First-principles data

* B1 CaO, -1% biaxial strain in the (111) plane: rigid-ion Morse (force field) V/N 13.5 Å3/atom [experimental value: unstrained CaO (Fm-3m): volume 13.94 Å³/atom (298 K, diffraction)]